DFT results

Q: What does DFT (PBEsol) give for W2MoTa [Pmmm]?
A: The V/N is 16 Å³ per atom.

Q: What does PET-OMAD-S (machine-learned potential) give for CaBa2B2O6 [C2/m]?
A: The V/N is 14 Å³ per atom.
In experiments on CaBa2B2O6 (C2/m), the volume is 13.76 Å³/atom (diffraction).

Task: estimate the DFT (PBE) result for TiSi2O6 [C2] (uniaxially strained by -1.2% along [010]).
Answer: V/N 15 Å³ per atom

Task: estimate the DFT (r2SCAN) result for AlCuC2O6 [R-3] (-1.5% equibiaxial strain in (0001)).
Answer: V/N 9 Å³ per atom

Q: What does DFT (PBEsol) give for NbNO [I41md]?
A: The V/N is 13 Å³ per atom.
In experiments on NbNO (P21/c), the volume is 10.65 Å³/atom (diffraction).

Task: estimate the DFT (LDA) result for Y6AlC2Pb [P4/mmm].
Answer: V/N 22 Å³ per atom

Q: What does SevenNet-0 (machine-learned potential) give for MgYGa [P-62m]?
A: The V/N is 23 Å³ per atom.
When it is measured, the volume is 22.47 Å³/atom (293 K, diffraction).

Q: What does DFT (r2SCAN) give for V3ZrSi2Ge2 [Pm]?
A: The V/N is 15 Å³ per atom.

Task: estimate the DFT (PBE) result for ferroelectric TaLiO3 (+2.25% equibiaxial strain in (0001)).
Answer: V/N 11 Å³ per atom
In the lab, unstrained TaLiO3 (R3c) shows a volume of 10.56 Å³/atom (diffraction).

Task: estimate the DFT (r2SCAN) result for SnGeSi2O8 [C2] (+3% equibiaxial strain in (001)).
Answer: V/N 16 Å³ per atom

Task: estimate the DFT (PBEsol) result for Mo3Ru5 [R32].
Answer: V/N 14 Å³ per atom

Task: estimate the DFT (LDA) result for Ti3NbSi4 [Pmmm] (+0.75% equibiaxial strain in (100)).
Answer: V/N 14 Å³ per atom

Q: What does DFT (PBEsol) give for TiSnLaKO6 [F-43m]?
A: The V/N is 13 Å³ per atom.

Q: What does DFT (r2SCAN) give for Al2LuLaO6 [P-3m1] (under an applied pressure of 3 GPa)?
A: The V/N is 12 Å³ per atom.

Task: estimate the DFT (PBE) result for Al3GaN4 [Pm-3m].
Answer: V/N 9 Å³ per atom

Task: estimate the DFT (PBE) result for In3ScO6 [R-3] (R-3 order with 50% unlike pairs).
Answer: V/N 13 Å³ per atom

Q: What does PET-OMat-S (machine-learned potential) give for AlSc2YN4 [Pmmm]?
A: The V/N is 12 Å³ per atom.

Q: What does DFT (PBEsol) give for ZnCdSi2O6 [R3] (uniaxially strained by +2% along [1-100])?
A: The V/N is 10 Å³ per atom.

Task: estimate the DFT (PBEsol) result for Mg3Cd4SeTe6 [Cm].
Answer: V/N 33 Å³ per atom

Q: What does DFT (PBEsol) give for Rb2SiBrI5 [I4mm]?
A: The V/N is 38 Å³ per atom.

Q: What does PET-MAD-S 1.6 (machine-learned potential) give for 10H-ZnS [P63mc] (under an applied pressure of 4.5 GPa)?
A: The V/N is 19 Å³ per atom.
In experiments on ZnS (10-layer polytype, P63mc) at ambient pressure, the volume is 19.76 Å³/atom (diffraction).

Task: estimate the DFT (PBE) result for alpha-FePO4 (remark: not the ground state).
Answer: V/N 15 Å³ per atom
In experiments on FePO4 (P3121), the volume is 13.66 Å³/atom (293 K, diffraction).

Task: estimate the MACE-MPA-0 (machine-learned potential) result for Pd2PtNi5 [Cmmm].
Answer: V/N 13 Å³ per atom

Q: What does PBE+D3(BJ) give for Ga2TeSe [P63mc] (-1.5% equibiaxial strain in (0001))?
A: The V/N is 27 Å³ per atom.

Task: estimate the SevenNet-0 (machine-learned potential) result for α-cristobalite SiO2 [P41212] (uniaxially strained by -1% along [001]).
Answer: V/N 15 Å³ per atom
In experiments on unstrained SiO2 (P41212), the volume is 14.35 Å³/atom (diffraction).

Task: estimate the DFT (r2SCAN) result for ZnK4P2 [C2221] (+1.5% equibiaxial strain in (001)).
Answer: V/N 32 Å³ per atom
When unstrained ZnK4P2 (R-3m) is measured, the volume is 34.53 Å³/atom (diffraction).

Q: What does DFT (PBE) give for NbZrHf2Si4 [Pmmm] (under an applied pressure of 12 GPa)?
A: The V/N is 16 Å³ per atom.

Task: estimate the DFT (r2SCAN) result for zincblende HgSe.
Answer: V/N 30 Å³ per atom
In the lab, it shows a volume of 27.98 Å³/atom (diffraction).

Q: What does DFT (PBE) give for Ti8C5 [R-3m] (at 12 GPa)?
A: The V/N is 12 Å³ per atom.

Task: estimate the PET-MAD-S 1.6 (machine-learned potential) result for Pb8SeTe7 [C2/m] (uniaxially strained by +0.8% along [010]).
Answer: V/N 35 Å³ per atom

Task: estimate the DFT (PBE) result for Ti2HfO6 [C2].
Answer: V/N 21 Å³ per atom

Task: estimate the DFT (PBEsol) result for SnZrGe4Si2O16 [Cm].
Answer: V/N 10 Å³ per atom